Formula, Symmetry, System, Method, Remark, Result, observed
ordered BaGe2.5Si1.5O9, #174, (10-10) surface plane, r²SCAN, may be polar, surface energy 1.4 J m-2, -
BaPd3Au2, P6/mmm, -, r²SCAN, -, formation energy per atom -0.5 eV atom⁻¹, -
ordered GeTe0.75Se0.25, #13, -, HSE06, -, calculated VBM–CBM gap 0.6 eV, -
ordered Ga0.5Al0.5N, #122, -, HSE06+D3, -, "maximum phonon frequency ω_max at Γ (HSE06, no NAC) 751 1/cm; HSE06 differential Raman cross section per unit volume of the most intense peak above 50 cm⁻¹ 32.0 10⁻⁹ per cm and steradian; area of the dominant Raman line normalised to that of the whole spectrum, from the HSE06 hybrid functional 35 %; HSE06 differential Raman cross section per unit volume summed over all non-LO lines above 50 cm⁻¹ 90.2 10⁻⁹ per cm and steradian", -
β-GaO(OH), #31, -, r²SCAN, -, formation energy per atom -1.7 eV atom⁻¹, "GaO(OH) (Pnma): formation enthalpy = -705.1 kJ/mol (powder, from solubility measurements and heat-capacity entropy)"
Ba3Y2O6, #139, -, r²SCAN, -, calculated VBM–CBM gap 3.0 eV, -
CaP, #225, -, r²SCAN, the magnetic order is undecided, total magnetic moment per atom 0.0 μB/atom, -
Ni4Al3Ge, R3, -, r²SCAN, -, modulus of elasticity in shear 88 GPa; Young's modulus (Y) 226 GPa, -